Computed values

When Al$_{3}$MoB$_{8}$ (space group R$\bar{3}$m, rhombohedral) is calculated with time-dependent r2SCAN, the energy loss at the strongest EEL peak by time-dependent density functional theory is 22.9 eV. When NiCaO$_{2}$ (space group Fd$\bar{3}$m, cubic) is calculated with r2SCAN+U, the closest approach in energy of the top valence band to the next lower band around the VBM is 0.00 eV, the effective hole mass m$_{h}$* along the direction of smallest mass is 1.49 m_e, the m$_{h}$* along the heaviest direction is 1.49 m_e, the splitting between the top two valence bands at the VBM is 0.00 eV, the absolute CBM offset between spin channels is 0.10 eV and the energy separation between the VBM and the opposite-spin valence band edge is 0.51 eV. We ran self-consistent phonons (a learned potential corrected by r2SCAN, on DFT's structure as the potential relaxed it when warm) on SrZnPF (space group P4/nmm) (temperature: 300) and found that its lowest static phonon frequency in the supercell at room temperature (SCPH, r2SCAN-corrected potential) is 47 cm⁻¹, its static ω of the softest cell-doubling phonon (T = 300 K, SCPH, r²SCAN-corrected ML potential) is 47 cm⁻¹, its static ω(Γ) of the lowest optical branch at room temperature (SCPH, ML potential corrected to r2SCAN) is 73 cm⁻¹, its static frequency of the softest zone-centre optic mode, when that mode is polar, from SCPH at room temperature using an r²SCAN-corrected interatomic potential is 73 cm⁻¹, its anharmonicity measure σ at room temperature from SCPH with an r2SCAN-corrected potential is 0.26 and its SCPH atomic volume at room temperature using an r2SCAN-corrected potential is 18.44 Å^3/atom. When it is measured, the volume is 18.31 Å³/atom (diffraction). We ran r2SCAN meta-GGA on Pb2SnF6 (space group P2/c) and found that its high-frequency dielectric constant is 3.44. When RbCaHF2 (space group P4/mmm) is calculated with r2SCAN+rVV10, the theoretical bandgap energy is 5.00 eV. We ran r2SCAN meta-GGA on LuB12 (space group Fm-3m) and found that its theoretical bandgap energy is 0.00 eV. In the lab, LuB12 (Fm-3m) shows a band gap of 0 eV (a metal, no gap). We ran r2SCAN+rVV10 on tin arsenide (SnAs) (space group I4mm, tetragonal) (element: As) and found that its electric field gradient V$_{zz}$ at the As site is -5.78 10²¹ V/m², its field-gradient asymmetry (V$_{xx}$ − V$_{yy}$)/V$_{zz}$ at the As nucleus is 0.00, its ⁷⁵As quadrupolar coupling constant C$_{Q}$ is 43.5 MHz and its nuclear quadrupole resonance frequency of arsenic-75 is 21.7 MHz. We ran r2SCAN+rVV10, for the best-conducting or the mean polarisation on TlLi$_{7}$Se$_{2}$ (space group I4/mmm, tetragonal) and found that its lowest plasmon energy (best-conducting or mean polarization) is 1.76 eV. We ran r2SCAN+rVV10 on TiLiNSe (space group Pmmn, orthorhombic) and found that its ρ$_{calc}$ is 4.30 g cm⁻³ and its energy relative to competing phases is -22 meV per atom. We ran HSE06 hybrid DFT on AlGe$_{2}$Se (space group P$\bar{3}$m1, trigonal) and found that its theoretical bandgap energy is 0.95 eV. When zirconium trichloride (ZrCl$_{3}$) (space group P$\bar{6}$2m, hexagonal) is calculated with r2SCAN+D4, the magnetic moment per atom is 0.00 μB per atom. When AuBaSb (space group P$\bar{6}$m2, hexagonal) is calculated with r2SCAN+rVV10, the ρ$_{calc}$ is 8.20 g cm⁻³, the energy relative to competing phases is 19 meV per atom, the cohesive energy is 3.99 eV atom⁻¹ and the D(E$_{F}$) is 0.12 per eV per atom. When silver perrhenate (AgReO$_{4}$) (space group Cmcm, orthorhombic) is calculated with r2SCAN meta-GGA, the Fröhlich coupling constant for electrons is 3.48, the large-polaron binding energy E$_{p}$ (electrons) is 100.4 meV, the Fröhlich coupling constant for holes is 4.35, the binding energy of the large hole polaron is 131.7 meV, the mean longitudinal optical phonon energy ħω_LO is 28 meV and the ε$_{∞}$ (polaron model input) is 3.64. When CrSc$_{2}$O$_{6}$ (space group C222, orthorhombic) is calculated with r2SCAN meta-GGA, the theoretical bandgap energy is 1.75 eV. We ran r2SCAN+rVV10 on thallium triiodide (TlI$_{3}$) (space group C2/m, monoclinic) and found that its theoretical bandgap energy is 1.15 eV. When Ag$_{2}$K$_{4}$O (space group I4/mmm, tetragonal) is calculated with r2SCAN+rVV10, the mean atomic volume is 32.9 Å^3/atom. We ran r2SCAN meta-GGA on Tl$_{2}$CuSe (space group P4/nmm, tetragonal) and found that its magnetic moment per atom is 0.00 μB per atom. We ran r2SCAN+U on Sc$_{2}$MnNiO$_{6}$ (space group R3, rhombohedral) and found that its E$_{form}$ is -2.76 eV atom⁻¹. When CdNiBr4 (space group R-3m) is calculated with r2SCAN+rVV10, the CBM effective mass is 2.59 m_e. When α-cesium lead iodide is calculated with HSE06 hybrid DFT, the theoretical bandgap energy is 1.89 eV. We ran r2SCAN+rVV10 on PdLa (space group Cmcm, orthorhombic) and found that its mean atomic volume is 25.2 Å^3/atom. When Sc2HfHg3C2 (space group P-3m1) is calculated with r2SCAN+rVV10, the total solar absorptance of a smooth, flat surface is 42 %, the localized surface plasmon resonance quality factor −ε$_{1}$/ε$_{2}$ at 633 nm is 0.03, the R(633 nm) is 56 % and the polarization-dependent reflectance difference (633 nm) is 0 points. We ran HSE06 hybrid DFT on potassium nitrate (KNO$_{3}$) (space group P6$_{3}$mc, hexagonal) and found that its theoretical lowest direct bandgap is 4.84 eV. We ran r2SCAN, for the best-conducting or the mean polarisation on Sn$_{3}$Ag$_{2}$Mg$_{3}$ (space group Imm2, orthorhombic) and found that its lowest plasmon energy (best-conducting or mean polarization) is 11.95 eV. When SrAu2Hg (space group Fm-3m) is calculated with r2SCAN meta-GGA, the theoretical bandgap energy is 0.00 eV. We ran r2SCAN+rVV10 on wurtzite-derived magnesium germanium nitride and found that its magnetic moment per atom is 0.00 μB per atom. We ran r2SCAN+rVV10 on ZrPdCl$_{6}$ (space group C2/c, monoclinic) and found that its mean atomic volume is 26.6 Å^3/atom. We ran r2SCAN+D4 on delta-ammonium bromide and found that its ρ$_{calc}$ is 2.54 g cm⁻³ and its energy relative to competing phases is -91 meV per atom. Measurements on NH4Br (solid, Pm-3m) find a density of 2.4373 g/cm³ (280 K, cubic). When Rh$_{3}$S$_{4}$ (space group C2/m, monoclinic) is calculated with r2SCAN meta-GGA, the ρ$_{calc}$ is 6.37 g cm⁻³, the energy relative to competing phases is 88 meV per atom, the cohesive energy is 4.55 eV atom⁻¹ and the D(E$_{F}$) is 0.36 per eV per atom. When KMoO$_{6}$As (space group Fddd, orthorhombic) is calculated with r2SCAN meta-GGA, the theoretical Kane energy at the minimum direct band gap is 0.00 eV. When 1T'-TaTe2 (space group C2/m) is calculated with r2SCAN meta-GGA, the ρ$_{calc}$ is 8.68 g cm⁻³, the energy relative to competing phases is -41 meV per atom, the cohesive energy is 4.56 eV atom⁻¹ and the D(E$_{F}$) is 0.37 per eV per atom. As measured, TaTe2 (C2/m) has a density of 9.4 g/cm³ (monoclinic, 298 K). When β-tricopper antimonide is calculated with r2SCAN, from the optical spectrum, the free-carrier plasma frequency ω$_{p}$ is 4.77 eV.